{"formula": "Mg2GeO4", "sg": "C2/m, monoclinic", "case": "at the lattice parameters of Mg2SnO4", "xc": "LDA", "remark": "doubtful: a control may not isolate what it is meant to, or may not be quite as described", "mean electron mass [electron masses]": 0.32}
{"formula": "Sr2ZrO2Se2", "sg": "I4/mmm, tetragonal", "xc": "PBEsol", "remark": "doubtful", "mean electron mass [electron masses]": 0.51}
{"formula": "VCoGe", "sg": "Pnma", "case": "-2.4% biaxial strain in the (001) plane, other dimensions held", "xc": "MGGAC", "remark": "doubtful: the average over energy may be far from the value at the Fermi level itself, and can even change the other way", "density of states within about 0.4 eV of the Fermi level [states/eV per atom]": 0.681}
{"formula": "LaPtPb2Si", "sg": "I4mm", "case": "-2.4% uniaxial strain along [110]", "xc": "PET-OMAD-S (machine-learned potential)", "volume [Å³ per atom]": 24}
{"formula": "W5Rh", "sg": "P4/mmm, tetragonal", "xc": "HSE06", "remark": "doubtful: it includes the strain energy of another functional's geometry", "energy of formation [eV per atom]": 0.2}
{"formula": "GeSe2", "sg": "Pa-3, cubic", "xc": "r2SCAN+rVV10", "volume [Å³ per atom]": 25}
{"formula": "C3H6NSb", "sg": "C2/c, monoclinic", "case": "at 3 GPa", "xc": "r2SCAN+D3(BJ)", "longest distance from H to its first shell of neighbours [Å]": 1.085, "change in volume [%]": -15.52}
{"formula": "Ti4Ni2Si3Ge", "sg": "Amm2, orthorhombic", "xc": "MACE-MPA-0 (machine-learned potential)", "shear modulus (Hill average) [GPa]": 85.51, "Young's modulus (Hill average) [GPa]": 218.1, "Poisson's ratio (Hill average)": 0.275, "longitudinal speed of sound in a polycrystal [km/s]": 7.088, "transverse speed of sound in a polycrystal [km/s]": 3.948, "elastic Debye temperature [K]": 541.8}
{"formula": "Zr6CBi", "sg": "R-3, rhombohedral", "xc": "HISS", "elastic constant C33 [GPa]": 210.1, "elastic constant C44 [GPa]": 66.14, "Poisson's ratio (Hill average)": 0.264, "longitudinal speed of sound in a polycrystal [km/s]": 5.261, "transverse speed of sound in a polycrystal [km/s]": 2.981, "elastic Debye temperature [K]": 356.3}
{"formula": "Ta2MoCoIr2Si3", "sg": "Amm2", "xc": "LDA", "remark": "doubtful: it includes the strain energy of another functional's geometry", "energy of formation [eV per atom]": -0.7}
{"formula": "ZnBiAsO5", "sg": "P-1, triclinic", "xc": "r2SCAN", "volume [Å³ per atom]": 13}
{"formula": "CClN", "sg": "P4/nmm, tetragonal", "xc": "LDA", "remark": "doubtful", "hole mass (harmonic mean over directions) [m_e]": 3.600}
{"formula": "AlB2N3", "sg": "P6_3mc, hexagonal", "xc": "r2SCAN", "median energy of the optical transitions [eV]": 11.17}
{"formula": "CS14", "sg": "R-3m", "case": "+1.5% biaxial strain in the (0001) plane", "xc": "HSE06+D3", "calculated smallest direct gap [eV]": 3.783, "hole mass (harmonic mean over directions) [m_e]": 2.926, "energy relative to the unstrained cell [meV/atom]": 0.287, "mean in-plane stress, positive in tension [GPa]": 0.165}
{"formula": "RuRh4Ni5", "sg": "P3m1, trigonal", "case": "biaxially strained by +0.75% in the (0001) plane", "xc": "PBEsol+DMFT", "largest lasting moment of a d shell in the paramagnet [μB]": 0.400, "largest instantaneous moment of a d shell [μB]": 1.589, "mass enhancement of the quasiparticles": 1.886}
{"formula": "LuInS3", "sg": "Cmc21", "xc": "HSE06+D3(BJ)", "calculated smallest direct gap [eV]": 2.947, "median energy of the optical transitions [eV]": 6.892}
{"formula": "rutile MgF2", "sg": "P42/mnm", "case": "+3% biaxial strain in the (110) plane", "xc": "r2SCAN", "energy relative to the unstrained cell [meV/atom]": 14.76, "mean in-plane stress, positive in tension [GPa]": 6.834}
{"formula": "PbBi2O6", "sg": "P-31m, trigonal", "xc": "PBEsol", "mean electron mass [electron masses]": 0.38}
{"formula": "Heusler FeCo2Ge", "sg": "Fm-3m, cubic", "xc": "PBEsol+SOC", "net moment [μB per atom]": 1.3, "experiment": "saturation moment per atom 1.385 μB (full-Heusler)"}
{"formula": "Si2CN4", "sg": "Aea2, orthorhombic", "case": "uniaxial strain ε = -0.5% along [010]", "xc": "r2SCAN", "mean electron mass [electron masses]": 1.00}
{"formula": "monoclinic ZrO2", "sg": "P21/c", "case": "-4.5% uniaxial strain along [001]", "xc": "r2SCAN", "longest distance from O to its first shell of neighbours [Å]": 2.219, "mean transverse strain [%]": 0.757}
{"formula": "ScAl6GaP8", "sg": "P3m1, trigonal", "xc": "PBEsol", "calculated smallest direct gap [eV]": 1.816}
{"formula": "Co5PdAl6", "sg": "Cmmm", "xc": "PBEsol", "volume [Å³ per atom]": 12}
{"formula": "K5CuO2Te", "sg": "P4/mmm, tetragonal", "xc": "MACE-MPA-0 (machine-learned potential)", "energy of formation [eV per atom]": -1.2}
{"formula": "Ti3Co3Si2Ge", "sg": "P-6, hexagonal", "xc": "rSCAN", "density of states within about 0.2 eV of the Fermi level [states/eV per atom]": 0.692}
{"formula": "ordered Si0.5Ge0.5", "sg": "P-6m2, hexagonal", "case": "biaxially strained by +1.5% in the (10-10) plane", "xc": "GFN1-xTB (tight binding)", "lowest optical phonon at the zone centre (negative if imaginary) [cm⁻¹]": 51.79}
{"formula": "InAl2C", "sg": "P6_3/mmc, hexagonal", "case": "at 2 GPa", "xc": "PET-MAD-S 1.6 (machine-learned potential)", "volume [Å³ per atom]": 14}
{"formula": "Sc8SeS5Te6", "sg": "Pm, monoclinic", "xc": "r2SCAN+D3(BJ)", "density [g/cm³]": 4.549, "mean distance to the nearest neighbour [Å]": 2.716, "lattice constant a [Å]": 6.703, "lattice constant b [Å]": 3.871, "lattice constant c [Å]": 19.32, "β of the conventional cell [°]": 96.66}
{"formula": "K2TaNbO6", "sg": "Cm, monoclinic", "case": "uniaxial strain ε = +2% along [001]", "xc": "HSE06", "calculated smallest direct gap [eV]": 4.101}
{"formula": "Ga5AlP4Sb2", "sg": "Pmm2, orthorhombic", "xc": "GW (G₀W₀@r2SCAN)", "calculated band gap [eV]": 1.2}
{"formula": "InS2", "sg": "P-3m1, trigonal", "xc": "HISS", "volume [Å³ per atom]": 21}
{"formula": "Co2Pt2Cu", "sg": "Imm2, orthorhombic", "xc": "PBEsol", "volume [Å³ per atom]": 13}